Computed values

Q: What does DFT (LDA) give for rock salt cadmium monosulfide (space group Fm-3m)?
A: The average volume per atom is 19.2 Å3/atom.
Measurements on CdS (F-43m) find a volume of 24.81 Å³/atom (diffraction).

Q: What does DFT-PBEsol give for an aluminum-for-tin substitution (next to 6 Ag and 6 Sn) in Au2Ag7Sn3 (space group Amm2) (1 in 9)?
A: The D(E) averaged from about 0.4 eV below to about 0.4 eV above EF is 0.301 states/eV per atom.

Q: What does DFT-PBEsol give for a film with its surfaces parallel to the (110) planes of K2NiO2 (about 11 Å thick, with Mn for the outermost Ni) (remark: doubtful: differences from other cells or methods may come from unequal k-meshes, smearings or other settings)?
A: The maximum spin magnetic moment on a single atom is 3.364 μB.

Task: estimate the PET-OMat-S (machine-learned potential) result for ordered Hf0.5Zr2.5AuN (space group I4/mmm).
Answer: VRH shear modulus G 66.89 GPa, Hill-averaged Young's modulus 176.2 GPa, largest normal-mode wavenumber at the simulation cell's Brillouin-zone center 568.8 cm-1, Poisson's ratio νH in the Hill approximation 0.317, longitudinal wave speed cL in a polycrystal 5.009 km s⁻¹ and speed of sound (shear waves, polycrystal) 2.591 km s⁻¹